1. CoPt6Fe5 in Cmmm: SevenNet-0 (machine-learned potential) volume 14 Å³/atom
2. Y4In2O in P21/m, +2% biaxial strain in the (001) plane, other dimensions held: r2SCAN meta-GGA mean distance to the nearest neighbour 2.491 Å, shortest distance from Y to its first shell of neighbours 2.212 Å, longest distance from Y to its first shell of neighbours 2.227 Å
3. Ti6Al2O in P-3m1, at 3 GPa: DFT (PBEsol) volume 14 Å³/atom
4. Sc2Sb4O8BrCl in I4/mmm: DFT (PBEsol) lowest optical phonon at the zone centre (negative if imaginary) 74.90 cm⁻¹, mean electronic relative permittivity 6.966, long-wavelength refractive index (mean over directions) 2.639
5. LiYI4 in C2/m: PET-OMat-S+D3(BJ) (machine-learned potential) bulk modulus 13 GPa
6. Cs2InBiI6 in R-3: DFT-LDA computed smallest direct gap 0.907 eV
7. ordered InP0.5Sb0.5 in P-4m2, pressure: 3 GPa: HSE06 hybrid DFT density of states within about 0.2 eV of the Fermi level 0.333 states/eV per atom, mean Fermi velocity 11.38 10⁵ m/s
8. Fe2CoMn3 in P2/m, -1.5% (010) biaxial strain, out-of-plane dimension fixed: CHGNet 0.3.0 (machine-learned potential) energy relative to the unstrained cell 6.465 meV/atom, mean in-plane stress, positive in tension -6.870 GPa
9. Ag3Zn6Ga2BO12 in I222, (010) in-plane biaxial strain of +0.75%: HSE06 hybrid DFT computed smallest direct gap 1.686 eV
10. NaLi2AcSb2 in P-3m1: HSE06 hybrid DFT formation energy -1.0 eV/atom
11. LiNbO3-type ZnSnO3, (11-20) in-plane biaxial strain of +1.5%: HSE06 hybrid DFT strain normal to the (11-20) plane -1.247 %
12. MnZn4Cd2 in I4/mmm: DFT (PBEsol) (remark: not the ground state) bulk modulus 101 GPa
13. MgHg2S3 in Cm, Imm2 ordering: DFT (PBEsol) onset of strong absorption (10 per μm) 2.101 eV, reflectance at 589 nm 26.36 %, refractive index at 589 nm 3.028, extinction coefficient at 589 nm 0.471, refractive index at 193 nm 2.326, extinction coefficient at 193 nm 1.540
14. Hf4TaC5 in I4/m: PET-OMat-S (machine-learned potential) volume 12 Å³/atom
15. Fe4PtPdNi2 in Cmmm, pressure: 10 GPa: HSE03 computed band gap 0.0 eV
16. K2HfTaO6 in P4/mmm: r2SCAN meta-GGA density of states within about 0.2 eV of the Fermi level 0.532 states/eV per atom, shear modulus (Hill average) 104.5 GPa, Young's modulus (Hill average) 262.2 GPa, elastic constant C11 306.9 GPa, elastic constant C12 150.7 GPa, elastic constant C13 72.44 GPa
17. CoCuAg in I4mm, pressure: 8 GPa: HSE06 hybrid DFT computed band gap 0.0 eV
18. W3Pb in Pm-3n: PET-OMAD-S (machine-learned potential) bulk modulus 240 GPa
19. Bi3RuSc2O9 in P-3m1: DFT (PBEsol) density of states within about 0.4 eV of the Fermi level 0.337 states/eV per atom, spin polarisation near the Fermi level -41.23 %, largest spin moment on one atom 0.770 μB
20. MgPd5Zn2 in I4/mmm: GAM formation energy -0.5 eV/atom
21. 4H-Ge, sheared by +3% between the [11-20] and [1-100] axes: AM05 extinction coefficient at 589 nm 1.843, refractive index at 193 nm 0.830, extinction coefficient at 193 nm 2.602 [expt.: unstrained Ge (diamond, Fd-3m): refractive index 4 (300 K)]
22. PuIn3 in Pm-3m: r2SCAN meta-GGA (remark: not the ground state) magnetic moment 1.4 μB/atom
23. ordered Al0.25Ga0.75N in Amm2: r2SCAN meta-GGA computed band gap 2.7 eV [expt.: Al0.25Ga0.75N (alloy, P63mc): band gap 3.95 eV (film, 106 nm, 300 K, spectroscopic ellipsometry)]
24. ordered Zr0.5Ti1.5B in P-1: PET-OMat-S (machine-learned potential) formation energy -0.5 eV/atom
25. LiC2O2 in C2/m: HSE06 hybrid DFT computed smallest direct gap 4.102 eV
26. NaLiV2S4 in P-3m1: r²SCAN+D3(BJ) (remark: without LO-TO splitting) highest zone-center phonon 460 cm-1
27. BaSrAl4Ge4 in Cmmm, sheared by +4.5% between the [100] and [001] axes: DFT (PBEsol) density of states within about 0.2 eV of the Fermi level 0.213 states/eV per atom, shear stress 1.108 GPa
28. Nb5CrMn4 in P4/mmm: r2SCAN meta-GGA magnetic moment 0.1 μB/atom
29. C18H22P2O4 in P-1: r²SCAN+D3(BJ) formation energy -0.3 eV/atom
30. C2N2Te in Cmce: HSE06+D3 density 2.609 g/cm³, mean distance to the nearest neighbour 1.341 Å, lattice constant a 9.109 Å, lattice constant b 7.230 Å, lattice constant c 13.89 Å, mean distance from the Te site to its 2 nearest neighbours 2.084 Å
31. chalcopyrite AgAlS2 in I-42d, +1.5% shear strain between [110] and [001]: HSE06 hybrid DFT (remark: doubtful) hole mass (harmonic mean over directions) 1.204 m_e
32. ordered Hf0.75Zr0.25Fe in P4/mmm: PET-OMat-S (machine-learned potential) shear modulus (Hill average) 78.94 GPa, Young's modulus (Hill average) 204.3 GPa, elastic constant C11 316.8 GPa, elastic constant C12 88.83 GPa, elastic constant C13 89.67 GPa, elastic constant C33 316.2 GPa